First-principles data

HfNb2S8Ta in C2/m, +3% biaxial strain in the (100) plane; r²SCAN+D3(BJ); cell volume per atom: 21 Å³/atom
CdNi4Y in F-43m, +0.5% biaxial strain in the (001) plane; r2SCAN; cell volume per atom: 14 Å³/atom
Ag3P11 in Cm, -1.5% biaxial strain in the (001) plane; r2SCAN; cell volume per atom: 20 Å³/atom [measured: unstrained Ag3P11 (Cm): volume 20.31 Å³/atom (diffraction)]
SrRuO3 in I4/mcm; PBEsol; cell volume per atom: 12 Å³/atom [measured: SrRuO3 (Pnma): volume 12.08 Å³/atom (diffraction)]
Al2O6PbSn in Amm2; SevenNet-l3i5 (machine-learned potential); cell volume per atom: 12 Å³/atom
Fe6CdSi in R-3m, spins ferromagnetic; PBEsol; cell volume per atom: 12 Å³/atom
Fe3Pt2PdNi6 in Pmm2, at 7.5 GPa; SevenNet-0 (machine-learned potential); cell volume per atom: 12 Å³/atom
C14H24Pb2 in C2/m; rVV10; cell volume per atom: 11 Å³/atom
CdPb4Te5 in P-6m2; PBEsol; cell volume per atom: 40 Å³/atom
CdSe2Zn in R3m; PET-OMat-S+D3(BJ) (machine-learned potential); cell volume per atom: 26 Å³/atom
Cu4Zn5 in I4/mmm, +2% biaxial strain in the (001) plane; r2SCAN; cell volume per atom: 13 Å³/atom
CuSn3 in Pm-3m; PET-OMat-S (machine-learned potential); cell volume per atom: 24 Å³/atom
Ba3ZnAs2O in P4/mmm, at 0.5 GPa; PBEsol; cell volume per atom: 32 Å³/atom
Ag2InNi3 in C2, at 10 GPa; PBEsol; cell volume per atom: 13 Å³/atom
CaCu2Se4 in I41/a, at 1 GPa; PBEsol; cell volume per atom: 22 Å³/atom
Ga4Pd in Ccce; r2SCAN (remark: doubtful); cell volume per atom: 18 Å³/atom
LaPd4Al3 in C2/m, -1% biaxial strain in the (0001) plane; PBEsol (remark: doubtful: it relaxed to a cell whose proportions differ from the given one's by over 8%); cell volume per atom: 17 Å³/atom
Ge2H2S3 in R-3, at 4.5 GPa; MACE-MPA-0+D3(BJ) (machine-learned potential); cell volume per atom: 17 Å³/atom
CoFe5Ni in R3m, +1.5% biaxial strain in the (10-10) plane; PBEsol (remark: doubtful: the cells may be in different spin or electronic states, so their differences needn't come from the stated change); cell volume per atom: 10 Å³/atom
CsCoS2 in R3m; MACE-MPA-0 (machine-learned potential); cell volume per atom: 21 Å³/atom
Cu2Si4VZr in P4mm; PET-OMat-S (machine-learned potential); cell volume per atom: 14 Å³/atom
Ca2S3Se3Sn4 in P2/m; LDA; cell volume per atom: 24 Å³/atom
Al5As4B2Bi3 in R3m, at 1 GPa; SCAN+rVV10; cell volume per atom: 23 Å³/atom
MgS in P63mc, started as P63mc; PBEsol; cell volume per atom: 23 Å³/atom [measured: MgS (Fm-3m): volume 17.61 Å³/atom (diffraction)]
LaPtAlO6 in P312; r2SCAN; cell volume per atom: 13 Å³/atom
AlBBaF2O3 in P63/m; r2SCAN; cell volume per atom: 12 Å³/atom [measured: volume 12.12 Å³/atom (diffraction)]
BeMgSe4Zn2 in Fmm2; PBEsol; cell volume per atom: 22 Å³/atom
Ta2SnTe3S3 in Cm; r²SCAN+D3(BJ); cell volume per atom: 25 Å³/atom
CdCr2O6V in R3, R3 order with 38% unlike pairs; r2SCAN; cell volume per atom: 10 Å³/atom
Fe6Si in R-3m, at 5 GPa; MACE-MPA-0 (machine-learned potential); cell volume per atom: 11 Å³/atom
delta-Al3Pd2 in P-3m1; PBEsol; cell volume per atom: 16 Å³/atom
As3BiSe6 in P21/m, +0.75% biaxial strain in the (001) plane; r2SCAN; cell volume per atom: 27 Å³/atom